Computed values

Within HSE06@PBE, the Sb_Si defect in alpha-cristobalite SiO2 (P4_12_12) (site fraction 1/8) is found to have a computed widest band gap in the vicinity of the Fermi level of 3.286 eV, a computed energy separation between the highest filled and lowest empty states of 1.863 eV, a net spin magnetic moment per cell of 1 Bohr magnetons and a highest spin magnetic moment among all atomic sites of 0.186 Bohr magnetons. Measurements on undoped SiO2 (amorphous, fused silica) find a band gap of 8.9 eV.

The neutral V_Ta defect in M'-YTaO4 (P2/c) (24-atom simulation cell) was studied in PBE, where its computed widest band gap in the vicinity of the Fermi level equals 2.967 eV and its computed energy separation between the highest filled and lowest empty states equals 0.051 eV. Measurements on YTaO4 (P2/c) find an optical gap of 5.1 eV (at an unstated temperature, from absorption and luminescence, on a powder).